DFT results

rSCAN gives a freestanding sheet of Mo2Re2S5Se3 (remark: doubtful) an ionization potential of 4.63 eV.

DFT-r2SCAN predicts that TiVSn2S8 (space group C2/m) has a net moment of 0.10 μB per atom.

HSE06@PBE gives PbHgSSe (space group P63mc) a calculated band gap of 1.26 eV.

DFT-PBEsol gives VFe2Al (space group Fm-3m) (-3% uniaxial strain along [001]) a volume of 11.0 Å³ per atom.

r²SCAN+SOC predicts that a freestanding sheet of CuC2N2S2 has a work function of 5.63 eV.

DFT-PBE predicts that Al4P2AsSb (space group Amm2, orthorhombic) has a lowest optical phonon at the zone centre (negative if imaginary) of 59.35 cm⁻¹.

In the lab, GaFeO3 (Pc2_1n, Pna21) at ambient pressure shows an ordered moment of 4.5 μB (for Fe, Fe2 site). r²SCAN+rVV10 gives GaFeO3 (space group R32, rhombohedral) (at 4 GPa) a largest spin moment on one atom of 3.749 μB.

Measurements on unstrained FeCo (Pm-3m) find a volume of 11.66 Å³/atom (diffraction). DFT-PBEsol gives FeCo (space group R-3m, rhombohedral) (+1.5% uniaxial strain along [0001]) a volume of 10.9 Å³ per atom.

DFT-PBEsol gives ScGe2NbO8 (space group I-4, tetragonal) a volume of 10.0 Å³ per atom.

DFT-r2SCAN gives FeY2NaO6 (space group R-3, rhombohedral) (+3% uniaxial strain along [0001]) a mean transverse strain of -0.226 %.

SevenNet-0+D3(BJ) (machine-learned potential) gives Bi3SbTe6 (space group Pm) (-1.5% biaxial strain in the (001) plane) an energy relative to the unstrained cell of 2.079 meV/atom and a mean in-plane stress, positive in tension of -0.692 GPa.

DFT-r2SCAN predicts that AlPtTa3Nb3 (space group R3, rhombohedral) has an energy of formation of -0.34 eV per atom.

DFT-PBEsol predicts that InGaAs2 (space group P3m1) (remark: doubtful) has a shear modulus (Hill average) of 30.67 GPa, a Young's modulus (Hill average) of 78.68 GPa, an elastic constant C11 of 101.4 GPa, an elastic constant C12 of 44.29 GPa, an elastic constant C13 of 30.50 GPa and an elastic constant C33 of 129.9 GPa.

DFT-PBEsol predicts that Sc2O2S (space group P63/mmc, hexagonal) (+0.5% uniaxial strain along [1-100]) has a static permittivity of 17.1.

In the lab, RhO2 (P42/mnm) shows a density of 7.2 g/cm³. DFT-PBEsol gives RhO2 (space group Fm-3m, cubic) a density of 7.833 g/cm³, a mean distance to the nearest neighbour of 2.102 Å, a lattice constant a of 4.854 Å and a shortest distance from Rh to another atom of 2.102 Å.

DFT-PBEsol gives A-type Lu2O3 (+1.5% biaxial strain in the (0001) plane, other dimensions held) an energy relative to the unstrained cell of 6.700 meV/atom and a mean in-plane stress, positive in tension of 5.988 GPa.

Stillinger-Weber (force field) predicts that Zn2SSe (space group P3m1, trigonal) (+0.75% biaxial strain in the (0001) plane) has a volume of 21.6 Å³ per atom.

rev-vdW-DF2 predicts that SnWSe4 (space group P-6m2, hexagonal) has an energy of formation of -0.21 eV per atom.

optB86b-vdW predicts that Nb2TaPO10 (space group Pm, monoclinic) has a calculated smallest direct gap of 1.560 eV.

DFT (LDA) predicts that ilmenite TiCdO3 (remark: doubtful) has a mean electron mass of 1.61 electron masses.

DFT-PBEsol gives CoAgO2 (space group R-3m, rhombohedral) (+0.75% uniaxial strain along [0001]) a mean transverse strain of -0.208 %.

PET-OMAD-S (machine-learned potential) predicts that PbAl2SrO6 (space group P4/mmm, tetragonal) (at 6 GPa) has a volume of 10.3 Å³ per atom.

DFT-r2SCAN predicts that BaZrTe6 (space group Amm2) (-1.5% biaxial strain in the (001) plane) has a density of states within about 0.2 eV of the Fermi level of 0.315 states/eV per atom.

SevenNet-0 (machine-learned potential) gives SnZn4SiO8 (space group I-4, tetragonal) (on the lattice of Zn4GeSiO8) a bulk modulus of 101 GPa.